Task: estimate the DFT (PBE) result for ZrO2 (100) (Pca21) (7.9 Å thick film).
Answer: ionization potential 7.37 eV

Q: What does DFT-LDA give for the (11-20) surface of Cd2SeTe (R3m) (4.5 Å film)?
A: The ionization potential is 5.66 eV.

Task: estimate the r²SCAN+rVV10 result for an isolated sheet of Pt3SSe5 (R3) (1-layer-thick film) (remark: doubtful).
Answer: ionization potential 6.19 eV

Q: What does PW91 give for ramsdellite MnO2 (001) (9.3 Å thick film) (remark: not the ground state)?
A: The ionization potential is 6.41 eV.

Q: What does HSE06@PBE give for the (100) surface of Ba2CdAs2 (Cmc21) (4.6 Å film)?
A: The ionization potential is 2.97 eV.

Task: estimate the DFT (PBEsol) result for SnSi2 (010) (Imm2) (12.4 Å film with H-terminated surfaces).
Answer: ionization potential 4.45 eV

Q: What does DFT (PBE) give for the (010) surface of SnGeSb2Te5 (Cm) (12.4 Å film)?
A: The ionization potential is 4.56 eV.

Q: What does DFT (PBE) give for an isolated sheet of Si3H (H → Cl in the outermost H layer)?
A: The ionization potential is 5.70 eV.

Q: What does DFT (PBEsol) give for the (100) surface of Si3GeSn2 (Imm2) (4.1 Å film, hydrogen-capped)?
A: The ionization potential is 4.88 eV.

Experimentally, SnO (P4/nmm) has an ionisation energy of 4.65 eV (film, p-type, measured in air, photoelectron spectroscopy in air).
Task: estimate the optB88-vdW result for a sheet of SnO (Pmn21) (4 layers).
Answer: ionization potential 5.15 eV

Task: estimate the HSE06@PBE result for an isolated sheet of GeAs.
Answer: ionization potential 5.57 eV

Q: What does DFT (PBE) give for ordered InP0.5Sb0.5 (11-20) (P3m1) (8.9 Å thick film)?
A: The ionization potential is 4.95 eV.

Task: estimate the r2SCAN meta-GGA result for the (10-10) surface of PbZnSSe (P63mc) (6.8 Å film).
Answer: ionization potential 5.59 eV

Task: estimate the rVV10 result for a sheet of CdI2-type MgI2 (P-3m1) (3 layers).
Answer: ionization potential 6.46 eV

Experimentally, CdSe (P63mc) has an ionisation energy of 6.65 eV.
Q: What does WC give for wurtzite CdSe (10-10) (3.8 Å thick film)?
A: The ionization potential is 5.64 eV.

Task: estimate the DFT-LDA result for InAl2SbAs2 (100) (Imm2) (8.4 Å thick film).
Answer: ionization potential 5.05 eV

Q: What does PBE+D3(BJ) give for the (111) surface of diamond-cubic Ge (Fd-3m) (9.8 Å film, hydrogen-capped)?
A: The ionization potential is 4.50 eV.

In the lab, GeS0.5Se0.5 (alloy, Pnma) shows an ionisation energy of 5.6 eV (XPS).
Q: What does rev-vdW-DF2 give for an isolated sheet of ordered GeS0.5Se0.5 (Pmc21) (thickness of 2 layers)?
A: The ionization potential is 4.91 eV.

Task: estimate the HSE06@PBE result for the (11-20) surface of MgSnSSe (R3m) (3.9 Å film).
Answer: ionization potential 5.69 eV

Q: What does DFT (PBE) give for chalcopyrite CuAlTe2 (110) (8.6 Å thick film)?
A: The ionization potential is 5.02 eV.

Task: estimate the PBE0@PBE result for InAlO3 (10-10) (P63/mmc) (8.5 Å thick film).
Answer: ionization potential 7.37 eV

Task: estimate the DFT (PBEsol) result for the (010) surface of Cd2ZnTe3 (Imm2) (6.7 Å film).
Answer: ionization potential 5.12 eV

Q: What does r²SCAN+D3(BJ) give for an isolated sheet of ordered In0.5Ga0.5Se (P3m1) (1-layer-thick film) (remark: doubtful)?
A: The ionization potential is 6.35 eV.

Q: What does DFT-LDA give for ordered Mg0.5Cd0.5Te (11-20) (P3m1) (7.0 Å thick film)?
A: The ionization potential is 5.75 eV.

Task: estimate the PBE+D3(BJ) result for a sheet of skippenite (Bi2Se2Te) (R-3m) (2 layers).
Answer: ionization potential 5.50 eV

Task: estimate the DFT (PBEsol) result for a film with its surfaces parallel to the (010) planes of CaF2 (slab thickness of about 7 Å).
Answer: ionization potential 7.87 eV

Q: What does rev-vdW-DF2 give for ordered Ge0.5Sn0.5O2 (010) (Cmmm) (10.0 Å thick film)?
A: The ionization potential is 7.36 eV.

Q: What does DFT-LDA give for an isolated sheet of ordered WS1.5Se0.5 (Cm) (thickness of 2 layers) (remark: doubtful)?
A: The ionization potential is 5.09 eV.

Q: What does DFT-LDA give for an isolated sheet of MoSeTe (Pm) (1-layer-thick film)?
A: The ionization potential is 5.24 eV.

Q: What does vdW-DF give for clinopyroxene MgGeO3 (001) (C2/c) (5.1 Å thick film)?
A: The ionization potential is 6.30 eV.

Q: What does DFT-LDA give for an isolated sheet of beta-HfNBr (thickness of 2 layers)?
A: The ionization potential is 6.22 eV.

As measured, SnSe (orthorhombic (GeS-type, Pnma)) has an ionisation energy of 4.92 eV ((100) face, XPS secondary cut-off).
Task: estimate the DFT (PBE) result for an isolated sheet of α-SnSe (Pnma) (1-layer-thick film).
Answer: ionization potential 4.28 eV